First-principles data

Compound; Symmetry; System; Functional; Result; experiment
Y3Zr2N4; C2/m, No. 12; (101) facet; r2SCAN; E_surf 1.43 J m-2; -
BiIn2Se4; Imma, No. 74; -; r2SCAN+rVV10; V/N 29.2 A^3/atom; -
PdAu2Ga3; Pmc21; -; r2SCAN; magnetic moment per atom 0.00 μ_B/atom; -
inverse spinel zinc orthostannate; Imma, No. 74; -; r2SCAN; V/N 11.6 A^3/atom; -
NiSb2O6; P42/mnm; -; r2SCAN; theoretical band-gap energy 1.15 eV; NiSb2O6 (tetragonal trirutile, P42/mnm): band gap = 3.2 eV (powder, nanostructure, UV-vis absorption)
Ca6ThO8; Fm-3m, No. 225; -; r2SCAN; incompressibility 94 GPa; -
La2UTc2; P4/mbm; -; r2SCAN+rVV10; magnetic moment per atom 0.00 μ_B/atom; -
Hf2VIr3; R-3m, No. 166; (01-12) facet; r2SCAN; E_surf 2.49 J m-2; -